Computed values

According to r2SCAN, orthorhombic InGaSb₂ in Pmn2₁ (remark: doubtful: the gap is so narrow that the bands may be crossed or inverted) has a theoretical band gap Eg of 0.02 eV. In the lab, Ga0.5In0.5Sb (alloy, F-43m) shows a band gap of 0.43 eV.

According to r2SCAN+D4, monoclinic Ba₃SrAg₄Se₆ in Cm (-1.5% biaxial strain parallel to (100), zero out-of-plane strain) has a theoretical minimum direct energy gap of 1.561 eV.

At the r2SCAN+D3(BJ)-ATM level, orthorhombic perovskite potassium niobium oxide (-1.6% (010) biaxial strain) shows a volume per atom of 12.6 A^3/atom. In the lab, unstrained KNbO3 (Amm2) shows a volume of 12.94 Å³/atom (diffraction).

At the GAM level, InGaBP3 in P63mc (-3% biaxial strain in the (0001) plane) shows a lowest optical phonon frequency at Γ (imaginary shown as negative) of 45.82 1/cm.

According to MACE-MPA-0+D3(BJ) (machine-learned potential), rhombohedral In₄PAsSb₂ in R3m has a volume per atom of 30.8 A^3/atom.

According to r2SCAN, rhombohedral NaScSe₂ in R3m has a static dielectric constant κ of 15.5.

At the HSE06 level, NaAg2ScCl6 in R-3 shows a volume per atom of 24.6 A^3/atom.

At the PBEsol level, tetragonal Zr₂Tl in I4/mmm (remark: without LO-TO splitting) shows an ω_max(Γ) of 190 1/cm.

According to GFN1-xTB (tight binding), graphite (carbon) in P6₃/mmc (shear strain of +2.4% between the [11-20] and [0001] directions) (remark: doubtful: the differences between the cells may be largely numerical noise or rounding; without LO-TO splitting) has an ω_max(Γ) of 1511 1/cm. In the lab, unstrained C (graphite, P63/mmc) shows a highest zone-centre phonon of 1588 cm⁻¹ (E1u infrared-active mode, infrared spectroscopy).

At the r2SCAN level, monoclinic CsVOBr₂Cl₂ in C2 (remark: doubtful) shows a static dielectric constant κ of 6.2.

According to r2SCAN, orthorhombic AcAg₂BS₄ in I222 (uniaxially strained by -3.6% along [100]) has a lowest optical phonon frequency at Γ (imaginary shown as negative) of 28.53 1/cm.

At the PBEsol level, La4O in Pm-3m shows a ν (Hill average) of 0.256, a longitudinal wave velocity of the polycrystalline aggregate of 3.645 km s⁻¹, a vt (polycrystal) of 2.087 km s⁻¹ and a θD from the mean sound velocity of 231.5 K.